ScIn3S6 (R3) by r2SCAN => elastic tensor component C11 132 GPa, elastic tensor component C12 71.7 GPa, elastic tensor component C13 58.0 GPa, elastic tensor component C33 122 GPa, elastic tensor component C44 26.8 GPa, elastic tensor component C14 1.2 GPa
Au2SnBi (Pm) by r2SCAN => Fermi-level DOS projected onto Au 5d orbitals (per eV per Au atom) 0.10, Fermi-level DOS projected onto Sn 5s orbitals (per eV per Sn atom) 0.10, Fermi-level DOS projected onto Sn 5p orbitals (per eV per Sn atom) 0.53, Fermi-level DOS projected onto Bi 6s orbitals (per eV per Bi atom) 0.030, Fermi-level DOS projected onto Bi 6p orbitals (per eV per Bi atom) 0.59
CaRh3SnSi (P-6m2) by r2SCAN => CIELAB lightness L* 83, redness (a*) -1, b* 13, colour coordinate C* (CIELAB) 13
Cs3LaPm2Te6 (C2/m) by r2SCAN+rVV10 => V/N 41.3 Å3/atom
CsGa(SeO3)2 (C2/m) by r2SCAN => V/N 16.7 Å3/atom; vs observed: volume 16.47 Å³/atom (173 K, diffraction)
MnAsTe (P2_1/c) by r2SCAN => on-site magnetic moment m_Mn 3.98 μB, on-site magnetic moment m_As -0.15 μB
CaLa3S4 (Pm-3m) by r2SCAN+rVV10 => La 5d orbital occupancy per atom 2.1, La 4f orbital occupancy per atom 0.2, occupied La 4f band center relative to the Fermi level -2.74 eV, S 3p orbital occupancy per atom 4.7, occupied S 3p band center relative to the Fermi level -4.69 eV
BaRh2AsP (I4mm) by r2SCAN => CIELAB lightness L* 67, redness (a*) -1, b* 1, colour coordinate C* (CIELAB) 1
stillwellite-type barium borophosphate by r2SCAN => magnitude of CQ(B) 0.835 MHz, highest B NQR frequency 0.453 MHz, phosphorus electric field gradient (Vzz) 5.42 ×10²¹ V/m², η of the EFG at P 0.95
C19H16FeOS (P1) by r2SCAN+rVV10 => shortest H–C bond length 1.08 Å, shortest C–O bond length 1.35 Å, NN C–C separation 1.37 Å, shortest C–S bond length 1.72 Å, shortest Fe–C bond length 2.02 Å
Sc5Si2Se2 (Cmce) by r2SCAN => V/N 19.3 Å3/atom
Mn2TiSb (Fm-3m) by r2SCAN => G 30.4 GPa, Young's modulus of elasticity 82.9 GPa, Poisson ratio (ν) 0.36, D_calc 7.22 g cm⁻³, bulk modulus 100 GPa, universal elastic anisotropy index 14
C5H3Cl2HgI2N (C2/c) by r2SCAN+rVV10 => V/N 19.1 Å3/atom; vs observed: volume 19.44 Å³/atom (110 K, diffraction)
Ni3In (I4/mmm) by r2SCAN => Ni 3d orbital occupancy per atom 8.9, occupied Ni 3d band center relative to the Fermi level -1.68 eV, In 5s orbital occupancy per atom 1.3, occupied In 5s band center relative to the Fermi level -6.81 eV, In 5p orbital occupancy per atom 2.6, occupied In 5p band center relative to the Fermi level -3.85 eV
ScRhIrAl (F-43m) by r2SCAN => intraband plasma frequency 2.53 eV, rms band velocity at the Fermi level 6.54 ×10⁵ m/s, ρ0 × λ 52.1 ×10⁻¹⁶ Ω m²
α-dialuminum trisulfide by r2SCAN with spin–orbit coupling => valence-band spin-splitting energy 0.00 meV, conduction-electron spin splitting 0.00 meV